| Formula | Space group | Case | Theory | Remark | Calculated band-gap energy [eV] | observed |
|---|---|---|---|---|---|---|
| B4N3As | Pmm2, orthorhombic | - | PBE+D4 | - | 0.0 | - |
| tin germanide (SnGe9) | R3m, rhombohedral | -1.2% uniaxial deformation along [1-100] | GFN1-xTB (tight binding) | - | 0.0 | Ge0.9Sn0.1 (alloy, Fd-3m): smallest direct gap 0.53 eV (film, 59 nm, 82 K, photovoltage spectroscopy) |
| Ag2P2S3Te3 | Cm, monoclinic | - | HSE03 | doubtful: the step to a band edge, which was taken from another method's bands, may not hold here | 0.6 | - |
| NiAl | C2/m | -1% biaxial strain in the (010) plane | PBEsol | - | 0.0 | unstrained NiAl (CsCl structure, Pm-3m): band gap 0 eV (metallic, no gap) |
| MgAg4Cd2Sn | R-3m | -1% uniaxial strain along [0001] | TPSS | - | 0.0 | - |
| wurtzite CdO | - | - | WC | - | 0.0 | CdO (Fm-3m): optical gap 2.2 eV |
| GaAlAsBi | Pmm2 | +1% uniaxial strain along [001] | WC | - | 0.0 | - |
| antifluorite Rb2Se | Fm-3m, cubic | pressurized to 1 GPa | HSE06@PBE | - | 2.8 | - |
| hafnium tungsten molybdenum nitride (Hf2WMoN4) | C2/m, monoclinic | - | revPBE | - | 0.0 | - |
| BiSbSeTe2 | Cm | - | HSE06@PBE | doubtful: the gap is so narrow that the bands may be crossed or inverted | 0.0 | - |
| SiO2 | C2, monoclinic | -1% uniaxial deformation along [010] | PBE+D3(BJ) | - | 5.7 | unstrained SiO2 (phase not stated): band gap 9.0 eV (indirect) |
| Ti2N2FBr | - | nanosheet | GLLB-SC | - | 1.7 | - |